Computed values

Calculations on LuYTa₂O₈ (space group No. 3) with revPBE yield an enthalpy of formation of -3.2 eV atom⁻¹. Calculations on HfTi4Cr2N7 (space group R3m) with DFT-PBE yield an enthalpy of formation of -1.3 eV atom⁻¹. With DFT (LDA), we obtain for NiPS₄ (space group No. 12) (remark: doubtful: it includes the strain energy of another functional's geometry) an enthalpy of formation of -0.3 eV atom⁻¹. Calculations on Pt₂Se₃Te (space group No. 164) with PBE+D3(BJ) yield an enthalpy of formation of -0.4 eV atom⁻¹. Calculations on InScO₃ (space group No. 161) with MACE-MPA-0+D3(BJ) (machine-learned potential) yield an enthalpy of formation of -2.8 eV atom⁻¹. Experimentally, MoB2 (P6/mmm) has a formation enthalpy of -96.2 kJ/mol (hexagonal, 298 K). Calculations on α-molybdenum diboride (space group No. 191) with PET-OMat-S (machine-learned potential) yield an enthalpy of formation of -0.3 eV atom⁻¹. With MS2, we obtain for K₂As₄S₇ (space group No. 15) (remark: doubtful: it includes the strain energy of another functional's geometry) an enthalpy of formation of -0.5 eV atom⁻¹. Measurements on BaMoO3 (Pm-3m) find a formation enthalpy of -1227 kJ/mol (give or take 0.031, at 298 K, by bomb calorimetry and emf). Calculations on cubic perovskite BaMoO3 (space group Pm-3m) with DFT-PBEsol yield an enthalpy of formation of -2.6 eV atom⁻¹.